Benchmark for C5H5BF3NO (P-1)

Volume. Calculations give 9.46 Å³/atom with r²SCAN+rVV10. In the lab it is 10.15 Å³/atom (93 K, diffraction).